{"compound": "Pt2CoCs2Se4", "space_group": "Fmmm", "method": "r²SCAN+rVV10", "occupation n_4p per Se atom": 4.6, "centre of gravity of the occupied Se 4p states with respect to the top of the valence band [eV]": -3.62}
{"compound": "Co12Zr2P7", "space_group": "P-6", "method": "DFT-r2SCAN", "ρλ product along the least favorable axis [×10⁻¹⁶ Ω m²]": 102, "spin polarization of the current [%]": 48}
{"compound": "Rh2CaSr2", "space_group": "Immm", "method": "DFT-r2SCAN", "L* value": 72, "a* value": 0.00, "yellowness (b*)": 0.00, "chroma in the CIE L*a*b* colour space": 0.00}
{"compound": "RhSc2", "space_group": "I4/mcm", "method": "DFT-r2SCAN", "reflectivity for light of wavelength 450 nm [%]": 40, "reflectivity for light of wavelength 550 nm [%]": 46, "reflectivity for light of wavelength 633 nm [%]": 51, "reflectivity for light of wavelength 650 nm [%]": 51}
{"compound": "Ti4SbAsN2", "space_group": "P-6m2", "method": "DFT-r2SCAN", "stiffness coefficient c11 [GPa]": 248, "stiffness coefficient c12 [GPa]": 154, "stiffness coefficient c13 [GPa]": 116, "stiffness coefficient c33 [GPa]": 277, "stiffness coefficient c44 [GPa]": 117}
{"compound": "C8H8Ag2N6O11Zn", "space_group": "P-1", "method": "r²SCAN+rVV10", "average Bader charge of Ag [e]": 0.67, "average Bader charge of Zn [e]": 1.42, "average Bader charge of C [e]": 1.12, "average Bader charge of O [e]": -1.25, "average Bader charge of N [e]": -0.52, "average Bader charge of H [e]": 0.65}
{"compound": "Rb3P6N11", "space_group": "P4132", "method": "DFT-r2SCAN", "K/μ": 1.17, "longitudinal sound velocity [km s⁻¹]": 6.60, "vt [km s⁻¹]": 4.17, "mean sound speed [km s⁻¹]": 4.59, "ΘD [K]": 559, "glass limit of κ_lat [W/(m·K)]": 1.4}
{"compound": "PbTlLiF6", "space_group": "P312", "method": "DFT-r2SCAN", "E_above_hull [meV/atom]": 51, "cohesive energy per atom [eV per atom]": 3.74, "density ρ [g/cm3]": 6.41, "formation enthalpy with spin-orbit coupling [eV per atom]": -2.375}
{"compound": "MgAu6Ga", "space_group": "P4/mmm", "method": "DFT-r2SCAN", "magnesium electric field gradient (Vzz) [×10²¹ V/m²]": 0.02, "gallium electric field gradient (Vzz) [×10²¹ V/m²]": 0.19, "asymmetry parameter of the electric field gradient at Ga": 0.00, "magnitude of the Ga quadrupole coupling constant [MHz]": 0.767, "max. NQR freq. (Ga) [MHz]": 0.383}
{"compound": "AlAg2Li2", "space_group": "C2/m", "method": "DFT-r2SCAN", "max. NQR freq. (Al) [MHz]": 0.956}
{"compound": "GaCsSb2", "space_group": "C2/c", "method": "r²SCAN+rVV10", "density-of-states mass of conduction electrons [m₀]": 0.72, "effective conduction band density of states (300 K) [cm⁻³]": 1.5e+19, "energy difference between the first and second conduction bands [eV]": 0.96, "hole mass [m₀]": 0.97, "DOS effective mass m*_DOS (holes) [m₀]": 1.9, "valence band effective density of states Nv at room temperature [cm⁻³]": 6.5e+19}
{"compound": "indium monosulfide (InS)", "space_group": "Pnnm", "method": "DFT-HSE06", "theoretical direct gap Eg^dir [eV]": 2.55, "theoretical SOC-corrected band gap [eV]": 2.21, "experiment": "smallest direct gap 2.45 eV (single crystal, 290 K, electroreflectance), band gap 1.9 eV (single crystal, 300 K, optical measurements)"}
{"compound": "Ta2CrF12", "space_group": "P-1", "method": "r²SCAN+U+rVV10", "stiffness coefficient c45 [GPa]": -0.7, "stiffness coefficient c46 [GPa]": 1.2, "stiffness coefficient c56 [GPa]": -4.3}
{"compound": "VNiFrF6", "space_group": "Imma", "method": "DFT-HSE06", "max abs(m) in Ni atomic spheres [μ_B]": 1.76, "max abs(m) in V atomic spheres [μ_B]": 1.53}
{"compound": "In4Au3AgSr2", "space_group": "P-4m2", "method": "DFT-r2SCAN", "density of states at the Fermi level [per eV per atom]": 0.44}
{"compound": "Ag2CaP2", "space_group": "I4/mmm", "method": "DFT-r2SCAN", "density of states at the Fermi level [per eV per atom]": 0.38}
{"compound": "C6H7Br2NO", "space_group": "P21/c", "method": "r²SCAN+rVV10", "average Bader charge of C [e]": 0.26, "average Bader charge of H [e]": 0.15, "average Bader charge of O [e]": -1.15, "average Bader charge of N [e]": -1.33, "average Bader charge of Br [e]": -0.06}
{"compound": "IrCrSc2O8", "space_group": "Cmmm", "method": "DFT-r2SCAN", "stiffness coefficient c11 [GPa]": 474, "stiffness coefficient c12 [GPa]": 32.3, "stiffness coefficient c13 [GPa]": 177, "stiffness coefficient c22 [GPa]": 342, "stiffness coefficient c23 [GPa]": 124, "stiffness coefficient c33 [GPa]": 429}
{"compound": "ZnWTi2", "space_group": "P4/mmm", "method": "DFT-r2SCAN", "average Bader charge of Ti [e]": 1.18, "average Bader charge of W [e]": -1.41, "average Bader charge of Zn [e]": -0.95}
{"compound": "Ag3CaSr2", "space_group": "P-3m1", "method": "DFT-r2SCAN", "reflectivity for light of wavelength 450 nm [%]": 51, "reflectivity for light of wavelength 550 nm [%]": 49, "reflectivity for light of wavelength 633 nm [%]": 40, "reflectivity for light of wavelength 650 nm [%]": 39}
{"compound": "GaNi7P2", "space_group": "I4/mmm", "method": "DFT-r2SCAN", "spectral extent of optical hyperbolicity [eV]": 0.00, "average imaginary part of the interband relative permittivity (800–2500 nm)": 44}
{"compound": "Zr3CrS8", "space_group": "R-3m", "method": "r²SCAN+rVV10", "K0 [GPa]": 38}
{"compound": "Fe3Ba2HP6O22", "space_group": "P-1", "method": "r²SCAN+U", "magnitude of the H quadrupole coupling constant [MHz]": 0.039, "max. NQR freq. (H) [MHz]": 0.039}
{"compound": "Rh2Ni3Fe", "space_group": "C2/m", "method": "DFT-r2SCAN", "K0 [GPa]": 217}